First-principles data

As measured, unstrained Mg2Cu (Fddd) has a volume of 18.22 Å³/atom (diffraction). DFT-r2SCAN predicts that Mg2Cu (Fddd) (-1% uniaxial strain along [010]) has an average volume per atom of 17.6 Å³/atom.
DFT-HSE06 predicts that CrLiPBr (P3m1) has a total magnetic moment per atom of 0.75 μB per atom.
DFT-PBE predicts that MoWNb2 (Pmm2) (under biaxial strain of +2% in the (001) plane, other dimensions fixed) has a mean density of states in a window of roughly ±0.2 eV centred on EF of 0.686 states/eV per atom and a mean in-plane stress σ∥ (positive = tensile) of 8.972 GPa.
DFT-PBEsol predicts that GaAlAs2 (Pmn21) has an average volume per atom of 23.0 Å³/atom.
DFT-PBEsol gives Si4Ge3Sn (Pm) a shortest center-to-vertex distance in the Sn coordination polyhedron of 2.527 angstrom and a longest Sn–neighbour distance in the first coordination sphere of 2.618 angstrom.
AM05 gives GaBAsSb (P3m1) (remark: without LO-TO splitting) a top zone-centre optical mode of 709 1/cm.
PET-OMat-S (machine-learned potential) predicts that NiTiSi (F-43m) has a K0 of 139 GPa.
PET-MAD-S 1.6 (machine-learned potential) predicts that NiCoGeSi (Pmc21) (uniaxially strained by +1.5% along [100]) has an average volume per atom of 12.4 Å³/atom.